Formula  Space group  experiment  Method  Mean atomic volume [Å3/atom]
Bi1 Pd2 Sc1  Fm-3m  -  r2SCAN  18.8
Cs2TiF6  P-3m1  volume = 18.59 Å³/atom (295 K, diffraction)  r2SCAN  18.5
B1 Pt1  P63/mmc  volume = 9.91 Å³/atom (diffraction)  PBE  11.2
danburite (CaSi2B2O8)  -  volume = 10.45 Å³/atom (298 K, diffraction)  r2SCAN  10.5